DFT results

lanthanum gold silicide (LaAu2Si2) in I4/mmm, No. 139, -1.5% biaxial strain in the (001) plane | DFT-PBEsol | volume: 18.7 Å^3/atom [measured: unstrained LaAu2Si2 (I4/mmm): volume = 19.15 Å³/atom (diffraction)]
indium gallium arsenide (InGa2As3) in P6_3mc, No. 186 | HSE06+D3(BJ) | theoretical energy gap: 0.69 eV
strontium calcium tin oxide (SrCaSn2O6) in P4/mmm, No. 123 | rigid-ion Morse (force field) | elastic constant C44: 83.08 GPa | polycrystalline Poisson's ratio ν (Hill average): 0.254 | longitudinal sound velocity vl (polycrystalline): 6.953 km s⁻¹ | transverse sound velocity vt of the polycrystalline aggregate: 3.994 km s⁻¹ | Debye temperature from elastic constants: 558.9 K
lithium iodide in Fm-3m, No. 225 | WC | theoretical minimum direct band gap: 4.341 eV [measured: band gap = 5.9 eV]
ordered Ge0.5Si0.5O2 in C2, No. 5 | DFT (r2SCAN) | theoretical energy gap: 4.66 eV
lanthanum scandium aluminum oxide (La2ScAlO6) in I4/m, No. 87, +3% biaxial strain in the (001) plane, other dimensions held | hybrid DFT (HSE06) | theoretical minimum direct band gap: 5.108 eV
WSe3 in P4/nmm | DFT (LDA) (remark: doubtful: it includes the strain energy of another functional's geometry) | enthalpy of formation: 0.30 eV atom⁻¹
cesium sodium aluminum chloride (Cs2NaAlCl6) in Fm-3m, No. 225, -2% biaxial strain in the (001) plane | DFT-PBEsol | D_calc: 3.391 g/cm^3 | average nearest-neighbor distance ⟨dNN⟩: 2.605 Å | minimum first-shell distance around Cl: 2.315 Å | maximum first-shell bond length around chlorine: 2.348 Å | (001) out-of-plane strain: 1.329 %
intermetallic NaBi3 in Pm-3m, No. 221 | MACE-MPA-0 (machine-learned potential) | isotropic shear modulus μ (Hill approximation): 12.68 GPa | polycrystalline Young's modulus (Hill): 34.55 GPa | elastic constant C11: 54.02 GPa | elastic constant C12: 35.60 GPa | elastic constant C44: 15.71 GPa | polycrystalline Poisson's ratio ν (Hill average): 0.362
intermetallic Nb2GaCo3 in P6_3/mmc, No. 194 | rev-vdW-DF2 | theoretical energy gap: 0.00 eV
HfZrN2 in P-6m2, +0.5% uniaxial strain along [1-100] | DFT-PBE | density of states within about 0.2 eV of the Fermi energy: 0.268 states/eV per atom | E_strained − E_unstrained: 0.353 meV/atom | uniaxial tensile stress (negative in compression): 2.131 GPa
hafnium tantalum niobium carbide (HfTaNb2C4) in Cmmm, No. 65, at 4.5 GPa | DFT-PBEsol | density of states within about 0.2 eV of the Fermi energy: 0.326 states/eV per atom
BiCuSeO in P4/nmm, +1.6% uniaxial strain along [100], other dimensions held | DFT-PBE | average nearest-neighbor distance ⟨dNN⟩: 2.438 Å | minimum first-shell distance around Se: 2.527 Å | maximum first-shell bond length around selenium: 2.539 Å
Mg3Zn4O7 in R3m, R3m order with 14% unlike pairs | DFT-PBEsol | volume: 11.9 Å^3/atom
barium yttrium copper oxide (Ba2YCu3O8) in P4/mmm, No. 123, -2% biaxial strain in the (001) plane | WC | density of states within about 0.4 eV of the Fermi energy: 0.479 states/eV per atom
InGaMgO4 in R3m | DFT (LDA) | volume: 11.5 Å^3/atom
magnesium cadmium zinc oxide (MgCd3Zn3O7) in Cm, No. 8, +1.6% uniaxial strain along [001] | DFT-PBE | lattice parameter along the a axis: 14.84 Å | b: 3.386 Å | c lattice constant: 8.539 Å | D_calc: 5.586 g/cm^3 | average nearest-neighbor distance ⟨dNN⟩: 2.064 Å | minimum first-shell distance around Zn: 1.994 Å
alpha-quartz silicon(IV) oxide in P3_221, No. 154, at 10 GPa | HSE06@PBE | theoretical energy gap: 8.17 eV [measured: SiO2 (quartz, P3121) at ambient pressure: band gap = 9.0 eV (approximate)]
LiVO3 in C2/c | DFT (r2SCAN) | maximum site-projected spin moment: 0.000 μ_B
iron nickel boride (FeNiB2) in P2_1/c, No. 14 | DFT-PBEsol | D_calc: 7.343 g/cm^3 | average nearest-neighbor distance ⟨dNN⟩: 1.939 Å | lattice parameter along the a axis: 4.935 Å | b: 5.220 Å | c lattice constant: 4.943 Å | interaxial angle β in the conventional cell: 104.7 °
Fe2PS5 in Imma, No. 74 | DFT-PBEsol | enthalpy of formation: -0.18 eV atom⁻¹
tin zinc oxide (SnZnO2) in P4mm, No. 99, at 1 GPa | r2SCAN+D3(BJ) | lattice parameter along the a axis: 3.855 Å | c lattice constant: 12.12 Å | D_calc: 5.975 g/cm^3 | average nearest-neighbor distance ⟨dNN⟩: 2.082 Å | minimum first-shell distance around Sn: 2.211 Å | maximum first-shell bond length around tin: 2.246 Å
CuAlO2 in R-3m | r2SCAN+D4 | volume: 9.1 Å^3/atom [measured: volume = 10.04 Å³/atom (diffraction)]
cubic BaZrO3 in Pm-3m, +1% biaxial strain in the (111) plane | DFT-PBE | theoretical energy gap: 3.04 eV [measured: unstrained BaZrO3 (cubic perovskite, Pm-3m): band gap = 4.8 eV (powder, UV-visible spectroscopy)]
α-CsPbI3 in Pm-3m | r2SCAN+D3(BJ) | enthalpy of formation: -1.38 eV atom⁻¹ [measured: CsPbI3 (Pnma): formation enthalpy = -538.9 kJ/mol (solution calorimetry in DMSO)]
HfTiCN in P4/mmm, No. 123, on the lattice of HfZrCN | WC | density of states within about 0.2 eV of the Fermi energy: 0.322 states/eV per atom | Fermi velocity averaged over the Fermi surface: 6.252 10⁵ m/s
germanium carbide in Cm, No. 8 | DFT-PBEsol | volume: 12.2 Å^3/atom
LaHfNO2 in I212121 | DFT (r2SCAN) | volume: 13.8 Å^3/atom
lanthanum scandium oxide in P2_1/m, No. 11, on the lattice of LaYO3 | DFT-PBEsol | electron effective mass m*: 2.04 m0
zincblende aluminum monophosphide | GW (G0W0 from LDA) | theoretical minimum direct band gap: 4.129 eV [measured: smallest direct gap = 3.6 eV (298 K)]
Heusler MgNi2In | DFT (LDA) | volume: 13.6 Å^3/atom
Hg2MgSTe2 in Imm2 | DFT-PBEsol | lattice parameter along the a axis: 4.466 Å | b: 4.476 Å | c lattice constant: 18.30 Å | D_calc: 6.471 g/cm^3 | average nearest-neighbor distance ⟨dNN⟩: 2.659 Å | minimum first-shell distance around Hg: 2.622 Å